DFT results

When MoReS$_{3}$Se (P3m1, no. 156) is calculated with r²SCAN, the calculated band gap is 0.0 eV. We ran PBE+D3(BJ) on SnZnO$_{2}$ (Pmm2, no. 25) (at 6 GPa) and found that its calculated band gap is 0.7 eV. When WCu$_{2}$S$_{2}$Se$_{2}$ (P2, no. 3) (+4.5% uniaxial strain along [010]) is calculated with GW (G0W0@PBE), the calculated band gap is 1.9 eV. When V$_{3}$GeN (Cmcm, no. 63) (at 5 GPa) is calculated with r²SCAN, the calculated band gap is 0.0 eV. When cubic perovskite TiBaO$_{3}$ is calculated with HSEsol, the calculated band gap is 3.1 eV. Measurements on it find a band gap of 3.41 eV (thermal gap from high-temperature equilibrium conductivity (above 600 C), conductivity minimum vs PO2). We ran PBE on ordered In$_{0.25}$Ga$_{0.75}$N (P3m1, no. 156) and found that its calculated band gap is 0.5 eV. As measured, In0.25Ga0.75N (alloy, P63mc) has a band gap of 2.55 eV (film, 105 nm, 295 K, optical transmission). We ran LDA on Mn$_{2}$LiS$_{4}$ (I4$_{1}$/amd, no. 141) (on the lattice of LiMn2Se4) and found that its calculated band gap is 0.0 eV. We ran PBEsol on TaAlSr$_{2}$O$_{6}$ (C2/m, no. 12) and found that its calculated band gap is 3.6 eV.